First-principles data

intermetallic Hf4Nb4Mo (I4/mmm, tetragonal) (-1.2% [100] uniaxial strain) was studied in r2SCAN, where its lattice constant c equals 3.356 Å, its density equals 11.29 g/cm³, its mean distance to the nearest neighbour equals 2.806 Å, its shortest distance from Mo to its first shell of neighbours equals 2.817 Å, its longest distance from Mo to its first shell of neighbours equals 2.817 Å and its mean transverse strain equals 0.393 %.
Within rev-vdW-DF2, montroydite (HgO) (Pnma, orthorhombic) is found to have a lattice constant c of 3.591 Å and a density of 10.79 g/cm³. Experiment gives HgO (Pnma) a = 6.612, b = 5.52, c = 3.521 Å (on the paper's own axes) and a density of 11.14 g/cm³ (montroydite, orthorhombic).